crystal, space group, system, theory, remark, maximum zone-center phonon frequency (no LO-TO splitting) [cm-1], measured
SnO2 (tin(IV) oxide), P3221, -, PBE, without LO-TO splitting, 753, "SnO2 (rutile, P42/mnm): highest zone-centre phonon 777 cm⁻¹ (single crystal, B2g mode)"
rock-salt SrO, Fm-3m, -, PET-OMat-S (machine-learned potential), without LO-TO splitting, 196, highest zone-centre phonon 224 cm⁻¹
rock-salt gallium mononitride, Fm-3m, -, r2SCAN, without LO-TO splitting, 264, GaN (F-43m): highest zone-centre phonon 552 cm⁻¹
zinc-blende indium monoarsenide, -, -, GFN1-xTB (tight binding), without LO-TO splitting, 228, "highest zone-centre phonon 218.7 cm⁻¹ (zinc blende, 300 K, micro-Raman backscattering)"
Ga4AlNAs4, R3m, -, GFN1-xTB (tight binding), without LO-TO splitting, 434, -
Li2Pb, Fm-3m, -, PET-MAD-S 1.6 (machine-learned potential), without LO-TO splitting, 269, -
Al2PAs, P-4m2, -, PBE, without LO-TO splitting, 403, -
A15 V3Ir, Pm-3n, -, PBE, without LO-TO splitting, 325, -
MnFe, P4/mmm, "-4.5% biaxial strain in the (100) plane, other dimensions held", PET-OMat-S (machine-learned potential), without LO-TO splitting, 280, -
cubic cobalt monogermanide, -, at 5 GPa, PBE, without LO-TO splitting, 296, -
Au2GaAlO4, P-3m1, -, SevenNet-l3i5 (machine-learned potential), without LO-TO splitting, 654, -
GeSc2Te4, -, nanosheet, PET-OMat-S (machine-learned potential), without LO-TO splitting, 246, -
Ba2TiSnO6, Fm-3m, +2.4% biaxial strain in the (001) plane, PBEsol, without LO-TO splitting, 726, -
CsVBr3, P63/mmc, +3% biaxial strain in the (10-10) plane, PBEsol, not the ground state; without LO-TO splitting, 278, -
HgZn3O4, P3m1, -, SevenNet-0 (machine-learned potential), without LO-TO splitting, 533, -
AlBSb2, R3m, -, r2SCAN, without LO-TO splitting, 554, -